Ge2MnNa2Se6 in I4/mcm was studied in revPBE, where its cell volume per atom equals 29.6 Å3/atom. Experimentally, it has a volume of 26.19 Å³/atom (153 K, diffraction).
Within HSE06, Bi3(TeO6)(BO3) in P63 is found to have an a-axis length of 8.833 Å and a lattice parameter c of 5.886 Å. In experiments on it, a = 8.751, c = 5.898 Å (293 K, diffraction).
alpha-ThSi2-type LaSi2 in I41/amd was studied in PBE+D3, where its a-axis length equals 4.262 Å and its lattice parameter c equals 13.804 Å. Experiment gives it a = 4.27, c = 13.72 Å (Cc type (ThSi2)).
Within r²SCAN, wurtzite-stannite copper cadmium germanium sulfide is found to have a cell volume per atom of 19.8 Å3/atom. In the lab, it shows a volume of 19.85 Å³/atom (diffraction).
Within r2SCAN0, Ba2GaTe5Y in Cmc21 is found to have a cell volume per atom of 36.1 Å3/atom. In the lab, it shows a volume of 34.73 Å³/atom (153 K, diffraction).
cubic strontium difluoride was studied in vdW-DF-cx, where its isotropic modulus of rigidity equals 34.5 GPa, its polycrystalline elastic modulus E equals 88.9 GPa, its aggregate Poisson's ratio equals 0.289, its elastic modulus C11 equals 122 GPa, its elastic modulus C12 equals 44.1 GPa and its elastic modulus C13 equals 44.1 GPa. As measured, it has a shear modulus of 34.95 GPa (fluorite, 298 K, Hill average of single-crystal constants, ultrasonic pulse), a Young's modulus of 85 GPa (single crystal), a Poisson's ratio of 0.29 (cubic, polycrystal, 293 K), a C11 of 124 GPa (single crystal) and a C12 of 45 GPa (single crystal).
Within rVV10, monoclinic tungsten(IV) oxide is found to have an a-axis length of 5.642 Å, a lattice parameter b of 4.963 Å, a lattice parameter c of 5.742 Å and an angle between the a and c axes of 120.39 deg. Experiment gives it a = 5.557, b = 4.899 Å (single crystal, 104 K, synchrotron single-crystal X-ray diffraction, on the paper's own axes).
B2 thallous bromide was studied in PET-OMat (a learned potential that was trained on PBE), at its own relaxed structure and not DFT's, where its cell volume per atom equals 33.2 Å3/atom. Measurements on TlBr (Pm-3m) find a volume of 31.52 Å³/atom (diffraction).
Ga3Rh in P42/mnm was studied in r2SCAN+rVV10, where its cell volume per atom equals 17.1 Å3/atom. When Ga3Rh (Cmc21) is measured, the volume is 15.56 Å³/atom (diffraction).
Within PBEsol, chalcopyrite AIS in I-42d is found to have an a-axis length of 5.803 Å and a lattice parameter c of 11.341 Å. Measurements on AgInS2 (I-42d) find a = 5.828, c = 11.19 Å (chalcopyrite, 298 K, low-temperature form).
Within BEEF-vdW, pyrite-type OsS2 in Pa-3 is found to have a ΔEf of -0.30 eV/atom. When it is measured, the formation enthalpy is -34.9 kcal/mol (298 K).
Within PBE0, perovskite barium zirconium trisulfide is found to have an a-axis length of 7.114 Å, a lattice parameter b of 9.988 Å and a lattice parameter c of 7.005 Å. As measured, it has a = 7.053, b = 9.973 Å (orthorhombic distorted perovskite (GdFeO3 type), powder, Pnma setting, X-ray diffraction, on the paper's own axes).
NaInSe2 in R-3m (on the r2SCAN structure) was studied in PBE0, where its calculated lowest direct bandgap equals 2.74 eV.
Within BEEF-vdW, BGO (Bi4Ge3O12) in I-43d is found to have a bulk modulus K of 45 GPa.
Within revTPSS, Y2C electride in R-3m is found to have a ΔEf of -0.39 eV/atom.
2-manganese tetraphosphide in P-1 was studied in OFR2, where its ΔEf equals -0.41 eV/atom.
Within r²SCAN, L12 Rh3Ta in Pm-3m is found to have a magnetization M of 0.00 μB per atom.
Within RPA, Cr5Si3 in I4/mcm (based on the r2SCAN crystal structure) is found to have a ΔEf of -0.21 eV/atom. When it is measured, the formation enthalpy is -64 kcal/mol (298 K).
Within LDA, full-Heusler Ru2SnTi is found to have a cell volume per atom of 14.7 Å3/atom.
GdC2 in I4/mmm (on the r2SCAN structure) was studied in RPA, where its ΔEf equals -0.32 eV/atom. Experiment gives GdC2 (I4/mmm) a formation enthalpy of -25 kcal/mol (298 K).
Within optB86b-vdW, cubic Laves phase lanthanum dialuminide in Fd-3m is found to have an elastic modulus C33 of 144 GPa, an elastic modulus C44 of 41.6 GPa and an elastic modulus C66 of 41.6 GPa.
iron(III) selenite (Fe2(SeO3)3) in P63/m was studied in HSE06+D3 (remark: D3 may have made this false), where its cell volume per atom equals 13.9 Å3/atom. When it is measured, the volume is 14.04 Å³/atom (293 K, diffraction).
Within r²SCAN, orthorhombic cesium lead tribromide is found to have an a-axis length of 8.457 Å, a lattice parameter b of 11.810 Å and a lattice parameter c of 8.120 Å. As measured, CsPbBr3 (Pnma) has a = 5.874 Å (perovskite, on the paper's own axes).
Within MS2, α-Mg3Bi2 in P-3m1 is found to have an isotropic modulus of rigidity of 16.2 GPa, a polycrystalline elastic modulus E of 43.0 GPa, an aggregate Poisson's ratio of 0.324, an elastic modulus C11 of 64.4 GPa, an elastic modulus C12 of 35.5 GPa and an elastic modulus C13 of 23.6 GPa. When it is measured, the shear modulus is 13.4 GPa (resonant ultrasound spectroscopy) and the Young's modulus is 36 GPa (by resonant ultrasound spectroscopy).